DFT-r2SCAN predicts that Ga2S3 (C222, #21) has a cell volume per atom of 21 Å^3/atom. Measurements on Ga2S3 (Cc) find a volume of 21.34 Å³/atom (294 K, diffraction). r²SCAN+rVV10 predicts that MgIn2SnN4 (Pmn2_1, #31) has a cell volume per atom of 15 Å^3/atom. DFT-r2SCAN predicts that CsSc2Zr2N5 (P6_3/mmc, #194) has a cell volume per atom of 14 Å^3/atom. r²SCAN+rVV10 predicts that Na4RuH6 (P4/mnc) has a cell volume per atom of 13 Å^3/atom. DFT-r2SCAN gives Nb2CP MAX phase a cell volume per atom of 14 Å^3/atom. r²SCAN+rVV10 gives Al2CrSe4 (C2/m, #12) a cell volume per atom of 23 Å^3/atom. r²SCAN+rVV10 gives Zn2InNbN4 (Pm) a cell volume per atom of 12 Å^3/atom. DFT-HSE06 predicts that LiBaLaWO6 (Pc) has a cell volume per atom of 13 Å^3/atom. r²SCAN+rVV10 gives ZnGeO3 (Pbam, #55) a cell volume per atom of 11 Å^3/atom. DFT-r2SCAN gives TlAgS (Pnma) a cell volume per atom of 24 Å^3/atom. r²SCAN+rVV10 gives ordered GaSb0.75As0.25 (I-42m, #121) a cell volume per atom of 27 Å^3/atom. r²SCAN+rVV10 predicts that Th2CBr (R-3m, #166) has a cell volume per atom of 23 Å^3/atom. r²SCANh gives Li6InN3 (P-1, #2) a cell volume per atom of 10 Å^3/atom. DFT-r2SCAN gives CuZn2GaTe4 (Pmn2_1, #31) a cell volume per atom of 28 Å^3/atom. HSEsol predicts that Li2AgAuO2 (Fmmm, #69) has a cell volume per atom of 13 Å^3/atom. DFT-r2SCAN predicts that Pd6GaSb (P4/mmm) has a cell volume per atom of 15 Å^3/atom. DFT-r2SCAN predicts that Mn4Fe6Hg3 (P-4m2, #115) has a cell volume per atom of 15 Å^3/atom. r²SCAN+rVV10 predicts that MgSn4Se5 (C2/m, #12) has a cell volume per atom of 26 Å^3/atom. r²SCAN+rVV10 gives SiTeS (Cc, #9) a cell volume per atom of 28 Å^3/atom. DFT-r2SCAN gives SrHf12C3N12 (C2/m, #12) a cell volume per atom of 14 Å^3/atom. r²SCAN+rVV10 predicts that TcO3F (P2_1/c, #14) has a cell volume per atom of 13 Å^3/atom. Experimentally, it has a volume of 13.40 Å³/atom (158 K, diffraction). r²SCAN+rVV10 gives Rb2Ca3Si4Te4O24 (R-3, #148) a cell volume per atom of 12 Å^3/atom. DFT-r2SCAN gives ScHf2InN (P4/mmm) a cell volume per atom of 18 Å^3/atom. DFT-r2SCAN gives CsTa3S6 (P6_3/mcm, #193) a cell volume per atom of 26 Å^3/atom.